Calculated properties

NaTa3O8 (Ibam), evaluated at temperature T = 300 K by r2SCAN → a-axis lattice thermal conductivity 4.0 W/m·K, lattice contribution to the b-axis thermal conductivity 3.0 W/m·K, phonon thermal conductivity parallel to c 2.4 W/m·K
tetralithium diphosphate (P-1), evaluated at temperature T = 300 K by r2SCAN → κ_L 5.7 W/m·K, κ_lat without phonon-isotope scattering 5.7 W/m·K, phonon thermal conductivity κ_ph in grains of size 100 nm 3.6 W/m·K, lattice thermal diffusivity (D_lat) 2.3 mm²/s, heat capacity at constant volume (C_v) 2.44 MJ/(m³ K), heat-capacity-weighted anharmonic linewidth-to-frequency ratio in percent 2.8
Sr5Nb4O15 (P-3c1), evaluated at temperature T = 300 K by r2SCAN → κ_L 2.1 W/m·K, κ_lat without phonon-isotope scattering 2.1 W/m·K, phonon thermal conductivity κ_ph in grains of size 100 nm 1.8 W/m·K, lattice thermal diffusivity (D_lat) 0.83 mm²/s, heat capacity at constant volume (C_v) 2.48 MJ/(m³ K), heat-capacity-weighted anharmonic linewidth-to-frequency ratio in percent 3.7
AgAlSiO4 (I-4), evaluated at temperature T = 600 K by r2SCAN → a-axis lattice thermal conductivity 2.3 W/m·K, lattice contribution to the b-axis thermal conductivity 2.3 W/m·K, phonon thermal conductivity parallel to c 2.1 W/m·K
In3TeSe3 (R-3), evaluated at temperature T = 300 K by r2SCAN+rVV10 (remark: metallic, and in good metals electrons carry most of the heat; the lattice part leaves out scattering by electrons, so may be too high) → κ_L 1.3 W/m·K, κ_lat without phonon-isotope scattering 1.3 W/m·K, phonon thermal conductivity κ_ph in grains of size 100 nm 0.89 W/m·K, lattice thermal diffusivity (D_lat) 0.96 mm²/s, heat capacity at constant volume (C_v) 1.36 MJ/(m³ K), heat-capacity-weighted anharmonic linewidth-to-frequency ratio in percent 3.1
barium aluminum borate difluoride (P-62c), evaluated at temperature T = 600 K by r2SCAN → a-axis lattice thermal conductivity 1.9 W/m·K, lattice contribution to the b-axis thermal conductivity 1.9 W/m·K, phonon thermal conductivity parallel to c 1.5 W/m·K
strontium hafnium oxide (R-3), evaluated at temperature T = 300 K by r2SCAN → a-axis lattice thermal conductivity 8.7 W/m·K, lattice contribution to the b-axis thermal conductivity 8.7 W/m·K, phonon thermal conductivity parallel to c 5.7 W/m·K; vs observed: SrHfO3 (Pnma): thermal conductivity = 5.125 W/(m K) (polycrystal, 300 K); SrHfO3 (orthorhombic perovskite, Pnma): thermal conductivity = 4.54 W/(m K) (ceramic, 298 K, 91% dense, laser flash)
NiMn4O8 (C2/m), at 300 K by r2SCAN+U → a-axis lattice thermal conductivity 6.4 W/m·K, lattice contribution to the b-axis thermal conductivity 25 W/m·K, phonon thermal conductivity parallel to c 9.3 W/m·K
LaFeTeO6 (P-31c), evaluated at temperature T = 300 K by r2SCAN+U → a-axis lattice thermal conductivity 6.3 W/m·K, lattice contribution to the b-axis thermal conductivity 6.3 W/m·K, phonon thermal conductivity parallel to c 5.3 W/m·K
Rb2PtC2 (P-3m1), evaluated at temperature T = 300 K by r2SCAN → κ_L 6.5 W/m·K, κ_lat without phonon-isotope scattering 6.6 W/m·K, phonon thermal conductivity κ_ph in grains of size 100 nm 5.3 W/m·K, lattice thermal diffusivity (D_lat) 5.0 mm²/s, heat capacity at constant volume (C_v) 1.31 MJ/(m³ K), heat-capacity-weighted anharmonic linewidth-to-frequency ratio in percent 2.4
La2Zr2O5S2 (I4/mmm), at 600 K by r2SCAN → κ_L 3.8 W/m·K, κ_lat without phonon-isotope scattering 3.8 W/m·K, phonon thermal conductivity κ_ph in grains of size 100 nm 2.8 W/m·K, lattice thermal diffusivity (D_lat) 1.7 mm²/s, heat capacity at constant volume (C_v) 2.19 MJ/(m³ K), heat-capacity-weighted anharmonic linewidth-to-frequency ratio in percent 5.2
Ca2AlCrO5 (Ima2), at 600 K by r2SCAN+U → κ_L 2.9 W/m·K, κ_lat without phonon-isotope scattering 2.9 W/m·K, phonon thermal conductivity κ_ph in grains of size 100 nm 2.6 W/m·K, lattice thermal diffusivity (D_lat) 0.89 mm²/s, heat capacity at constant volume (C_v) 3.23 MJ/(m³ K), heat-capacity-weighted anharmonic linewidth-to-frequency ratio in percent 4.7